Computed values

[DFT-PBEsol] Mg2Si2PSb3 in C2 (remark: doubtful): static dielectric constant κ = 15
[DFT (r2SCAN)] PbZrO3 in P21/m: static dielectric constant κ = 35 [expt.: PbZrO3 (orthorhombic): static permittivity = 80 (ceramic, 298 K)]
[r2SCAN+D3(BJ)-ATM] Ca2NbN3 in C2/c, #15: static dielectric constant κ = 171
[r2SCAN+D3(BJ)-ATM] zinc-blende AlP in F-43m, +3% shear strain between [110] and [001]: static dielectric constant κ = 9 [expt.: unstrained AlP (F-43m): static permittivity = 9.8 (compilation)]
[DFT (r2SCAN)] MgLu2GeO6 in R3, #146: static dielectric constant κ = 13
[DFT-PBEsol] BaZnO2 in P3121, #152, -3.6% [0001] uniaxial strain, lateral dimensions fixed: static dielectric constant κ = 13
[DFT-PBEsol] MgHgZn2Te4 in I-42m, #121 (remark: doubtful): static dielectric constant κ = 13
[DFT-PBEsol] AgCuAl2O4 in P-6m2, #187, -2.4% biaxial strain parallel to (0001): static dielectric constant κ = 10
[DFT (r2SCAN)] CdMg4S4Se in I-4m2, #119: static dielectric constant κ = 7
[DFT-PBEsol] BaBTe3 in P1, #1 (remark: doubtful): static dielectric constant κ = 13
[r2SCAN+D3(BJ)-ATM] Rb2TlInO4 in P2/m, #10, +2% biaxial strain parallel to (010): static dielectric constant κ = 13
[r2SCAN+D3(BJ)-ATM] K2HSI in P21/m: static dielectric constant κ = 6
[DFT-PBEsol] Mg5ZnTe3Se3 in R3: static dielectric constant κ = 8
[DFT (r2SCAN)] In6WO12 in R-3, #148, -1.5% biaxial strain parallel to (0001): static dielectric constant κ = 32
[DFT (r2SCAN)] CsRbBr2 in R-3m, #166, pressure: 3 GPa: static dielectric constant κ = 4
[DFT-PBEsol] KTlO2 in R-3m, #166 (remark: doubtful): static dielectric constant κ = 13